| Compound | Space group | System | Theory | Calculated minimum direct energy gap [eV] | experiment |
|---|---|---|---|---|---|
| Pb4SnSe5 | I4/mmm | +2% biaxial strain in the (001) plane | DFT (PBE) | 0.248 | - |
| ordered InP₀.₅As₀.₂₅Sb₀.₂₅ | P-4m2 | +0.75% biaxial strain in the (001) plane | HSE06 hybrid DFT | 0.416 | - |
| Ag6STeI2 | C2 | - | HSE06@PBE | 1.364 | - |
| ordered Ga₀.₅Al₀.₅N | P3m1 | +1.5% uniaxial strain along [1-100] | mBJ | 3.894 | - |
| MgO₂Sn | P4mm | on the lattice of CdSnO2 | PBE+rVV10L | 1.855 | - |
| ordered Ga₀.₅Al₁.₅O₃ | R3 | - | PBE0 | 7.211 | Ga0.5Al1.5O3 (alloy, R-3c): band gap 7.88 eV (film, XPS energy-loss onset) |
| HgSeTe₂Zn₂ | P3m1 | at 4 GPa | B3LYP | 0.961 | - |
| double perovskite F₆InNaRb₂ | - | - | HSE06 hybrid DFT | 7.778 | - |
| rock-salt ClCs | - | +1% uniaxial strain along [110] | GW (G0W0@PBE) | 7.593 | unstrained ClCs (Pm-3m): band gap 8.3 eV |
| In₂S₃ | R-3m | +1.5% biaxial strain in the (0001) plane, other dimensions held | HSE06@PBE | 1.785 | unstrained In2S3 (β, I41/amd): smallest direct gap 2.03 eV (300 K, optical) |
| YAlO3 | Pm-3m | on the lattice of LaAlO3 | r2SCAN meta-GGA | 3.913 | - |
| alpha-N₄Si₃ | - | +1.5% biaxial strain in the (0001) plane, other dimensions held | HSE06@PBE | 5.930 | unstrained N4Si3 (P31c): optical gap 5.6 eV (powder, diffuse reflectance edge) |
| MgO₆Zn₅ | R3 | - | RPBE+D3 | 1.275 | - |
| GeS | R3m | - | GW (G0W0@PBE) | 0.591 | GeS (Pnma): smallest direct gap 1.59 eV (single crystal, 295 K, photoreflectance) |
| rutile-type O₂Zr | - | -1.5% biaxial strain in the (001) plane | HSE06@PBE | 5.641 | unstrained O2Zr (monoclinic, P21/c): smallest direct gap 5.3 eV (electron energy loss spectroscopy) |
| ordered Cd₀.₅Mg₀.₅CS₃ | R-3 | +1% biaxial strain in the (0001) plane, other dimensions held | HSE06@PBE | 2.263 | - |
| double perovskite Ba₂NaO₆Re | - | - | r2SCAN meta-GGA | 2.402 | - |
| Janus SSeSn | P3m1 | - | DFT-LDA | 1.106 | - |
| CO₂ | P6₂22 | - | HSEsol | 8.717 | - |
| AlGa₃N₅PSc₂ | P3 | - | HSE06 hybrid DFT | 3.453 | - |
| Ge₂O₆Ti | C2 | - | HSE06 hybrid DFT | 6.085 | - |
| Ba₃Hf₂O₉Sn | P4/mmm | - | HSE06 hybrid DFT | 4.082 | - |
| ordered Ge₀.₅Si₀.₅O₂ | Cmmm | +2% uniaxial strain along [001], other dimensions held | HSE06@PBE | 4.520 | - |
| SnHf3O8 | Cmmm | - | HSE06@PBE | 4.484 | - |
| Ba2LaTaO6 | R-3 | +4.5% biaxial strain in the (0001) plane, other dimensions held | HSE06@PBE | 4.955 | - |
| Ag₂BaS₄Sn | I222 | +6.75% shear strain between [100] and [010] | HSE06 hybrid DFT | 1.669 | - |
| ordered MoS₀.₅Se₁.₅ | P3m1 | - | PBE0 | 2.373 | - |
| TiSi3O8 | C2 | on the lattice of GeSi3O8 | DFT (PBE) | 4.449 | - |
| ordered Ta₀.₅Nb₀.₅VO₅ | P4 | +0.8% uniaxial strain along [001] | DFT (PBEsol) | 1.761 | - |
| SnSiSe4 | C2 | -1.5% biaxial strain in the (010) plane | DFT (PBEsol) | 0.911 | - |
| F₄Pb | I4/mmm | - | PBE0 | 4.864 | - |
| 3C-CSi | F-43m | -3% biaxial strain in the (110) plane | PBEsol+D3(BJ) | 4.042 | unstrained CSi (cubic, F-43m): smallest direct gap 6.0 eV (300 K) |